Formula & Symmetry & System & Functional & Result & observed \\
\hline
Hf$_3$Zr$_3$CoSb$_2$ & P$\bar{6}$2m & - & PET-OMat-S (machine-learned potential) & shear modulus (Hill average) 58.92 GPa; Young's modulus (Hill average) 151.0 GPa; elastic constant C11 189.8 GPa; elastic constant C12 71.96 GPa; elastic constant C13 87.91 GPa; elastic constant C33 162.0 GPa & - \\
NbVCo$_6$ & P$\bar{6}$m2 & - & MACE-MPA-0 (machine-learned potential) & energy of formation -0.13 eV/atom & - \\
MgAs4S8 & P-1 & - & HLE17 & density of states within about 0.4 eV of the Fermi level 0.310 states/eV per atom & - \\
Ti$_3$MoSi$_4$ & Pm & ε$_{biax}$ = -1.5% in the (001) plane & r2SCAN meta-GGA & lattice constant a 4.881 Å; lattice constant b 3.597 Å; lattice constant c 6.508 Å; density 5.114 g/cm³; mean distance to the nearest neighbour 2.438 Å; shortest distance from Ti to its first shell of neighbours 2.505 Å & - \\
Fe$_3$Sn & P6$_3$/mmc & ε$_{biax}$ = +1% in the (10$\bar{1}$0) plane & DFT (PBEsol) & volume 13.3 Å³/atom & unstrained Fe3Sn (P63/mmc): volume = 13.98 Å³/atom (diffraction) \\
PtVMoS6 & Cm & - & r2SCAN+rVV10 & volume 17.8 Å³/atom & - \\
BeCu$_2$SiS$_4$ & Ama2 & - & DFT (PBEsol) & volume 16.4 Å³/atom & - \\
NiVGe & I4/mmm & same cell size and shape as TiVGe & r2SCAN meta-GGA & density of states within about 0.2 eV of the Fermi level 0.986 states/eV per atom & - \\